Simulation summary

1. Ta, thin (110)-oriented layer, about 14 Å thick, with Mo for the outermost Ta: LDA density of electronic states g(E) within roughly 0.2 eV on either side of the Fermi level 1.164 states/eV per atom
2. rhombohedral CrSiTe3 (R-3, rhombohedral): MACE-MPA-0+D3(BJ) (machine-learned potential) volume 26.8 Å^3/atom
3. tetragonal CuLaOSe (P4/nmm, tetragonal): vdW-DF-C09 formation energy -2.12 eV per atom
4. tetragonal Ru2YSi2 (I4/mmm, tetragonal): r2SCAN cell parameter a 4.167 Å, c-axis length 9.535 Å [experiment: a = 4.158, c = 9.546 Å (ThCr2Si2-type body-centered tetragonal, quoted experimental structure)]
5. (100) tetragonal Al4CuRu surface (I422, tetragonal), 8.9 Å film: r2SCAN electron work function 4.39 eV
6. coesite (SiO2), Va_O^{0} defect (site 3 of 5), 24-atom cell: PBEsol calculated largest Eg near the Fermi energy 4.698 eV, calculated ε(lowest unoccupied) − ε(highest occupied) 4.698 eV [experiment: undoped SiO2 (quartz, P3121): band gap = 9.0 eV (approximate)]
7. sinoite (Si2N2O), Va_O^{0} defect, 30-atom cell, from the pure elements: r2SCAN (remark: doubtful) defect formation energy 5.96 eV
8. (11-20) hexagonal CoRh surface (P-6m2, hexagonal), 6.6 Å film: PBE electron work function 4.42 eV
9. rhombohedral WZrC2 (R-3m, rhombohedral), Zr_W^{0} defect, 28-atom cell: PBEsol density of electronic states g(E) within roughly 0.4 eV on either side of the Fermi level 0.303 states/eV per atom
10. 4H-SiC: LDA formation energy -0.26 eV per atom [experiment: formation enthalpy = -66.6 kJ/mol (4H)]
11. TiN: LDA density of electronic states g(E) within roughly 0.4 eV on either side of the Fermi level 0.395 states/eV per atom, G_VRH 217.4 GPa, Young's modulus (Voigt–Reuss–Hill average) 532.2 GPa, C11 712.0 GPa, C12 125.8 GPa, C44 177.7 GPa [experiment: shear modulus = 176.2 GPa, Young's modulus = 350 GPa, C11 = 625 GPa (cubic), C12 = 165 GPa (cubic), C44 = 163 GPa (cubic)]
12. CdZnSiO4 (I212121), P substituting for O (site 2 of 2), 1 in 16: HSE06 calculated largest Eg near the Fermi energy 2.150 eV, calculated ε(lowest unoccupied) − ε(highest occupied) 2.150 eV, net spin magnetization integrated over the cell 1 μ_B, maximum site-projected spin moment 0.364 μ_B
13. (010) monoclinic Al2PAs surface (Cm, monoclinic), 9.9 Å film: PBEsol (remark: doubtful: it includes the strain energy of another functional's geometry) E_surf 0.89 J/m²
14. (010) orthorhombic TiTaO4 surface (Cmmm, orthorhombic), 6.8 Å film: PBE electron work function 3.98 eV
15. (001) orthorhombic PtIr3 surface (Pmmn, orthorhombic), 10.9 Å film: PBEsol density of electronic states g(E) within roughly 0.2 eV on either side of the Fermi level 1.201 states/eV per atom
16. cubic ZnAg3 (Pm-3m, cubic), Va_Zn^{0} defect, 32-atom cell: PBEsol density of electronic states g(E) within roughly 0.4 eV on either side of the Fermi level 0.288 states/eV per atom